DFT results

r2SCAN+rVV10, for the best-conducting or the mean polarisation predicts that monoclinic AlGa₃ [Cm, no. 8] (wavelength: 633, thickness: 10) has an energy of the lowest-lying plasmon mode for the most conducting or the mean polarization of 14.04 eV.
DFT-r2SCAN predicts that A15 AuZr₃ has a formation energy of -0.4 eV per atom.
r2SCAN+rVV10 gives hexagonal KGeSb [P6₃mc, no. 186] a cell volume per atom of 32 Å^3/atom.
r2SCAN+D4 predicts that tetragonal PtY₂N₂ [I4/mmm, no. 139] has a crystallographic density Dx of 8.94 g/cm³, an energy relative to competing phases of -37 meV/atom and a density of states at the Fermi level of 0.05 per eV per atom.
DFT-r2SCAN predicts that tetragonal AcSbSe [P4/nmm, no. 129] has a formation energy of -1.8 eV per atom.
DFT-HSE06 predicts that hexagonal SnKN [P6₃mc, no. 186] has a theoretical smallest valence-to-conduction band separation at the same k-point of 2.15 eV.
DFT-r2SCAN gives Rb2UTiO6 [P4/nmm] a magnetic moment of 0.0 μB per atom.
DFT-r2SCAN predicts that tetragonal PbSiO₄ [I4₁/amd, no. 141] has a largest principal effective mass of holes of 7.72 m_e, a splitting between the top two valence bands at the VBM of 0.14 eV, a minimum interband spacing to the next-higher band over near-edge electron states of 1.92 eV, a minimum splitting between the top two valence bands near the VBM of 0.11 eV, an energy of the lowest opposite-spin conduction state above the conduction band minimum of 0.00 eV and an energy separation between the VBM and the opposite-spin valence band edge of 0.00 eV.
optB86b-vdW predicts that tetragonal SnInSeBr [P4/nmm, no. 129] has a cell volume per atom of 31 Å^3/atom.
PBEsol, from the Fermi surface predicts that monoclinic SnSr₃GeN₂ [P2₁/m, no. 11] has an average Drude plasma frequency of 2.68 eV.
As measured, Bi2YO4Cl (P4/mmm) has a volume of 16.46 Å³/atom (diffraction). DFT-r2SCAN predicts that tetragonal Bi₂YO₄Cl [P4/mmm, no. 123] has a cell volume per atom of 17 Å^3/atom.
r2SCAN+rVV10 with independent particles and r2SCAN+rVV10's gap, at long wavelengths predicts that orthorhombic BiSeBr [Pnma, no. 62] has a zero-frequency birefringence at the independent-particle level of 0.238 and an index of refraction n(λ → ∞) at the independent-particle level of 2.87.
r2SCAN+rVV10 predicts that K3BaSbTe [P-6m2] has a r²SCAN fraction of the positive part of CTE(300 K) compensated by modes with γi < 0 of 0.0 % and an adiabatic compression heating coefficient at room temperature calculated with r²SCAN including dispersion of 26.3 K/GPa.
DFT-r2SCAN predicts that tetragonal In₃Au₃Li₄Na₂ [I4̄m2, no. 119] has a smallest eigenvalue of the plasma frequency tensor of 5.78 eV, an integrated solar absorptance A_sol of an optically flat surface of 23 %, a plasmonic FOM (−Re ε/Im ε) at 633 nm of 3.41, a reflectance R at λ = 633 nm of 87 % and a light transmittance τv of a layer of thickness 10 nm under daylight illumination of 63 %.
DFT-r2SCAN gives cubic LiAsF₆ [Fm3̄m, no. 225] a magnetic moment of 0.0 μB per atom.
r2SCAN+U predicts that K2NiF6 [Fm-3m] has a theoretical smallest valence-to-conduction band separation at the same k-point of 2.94 eV.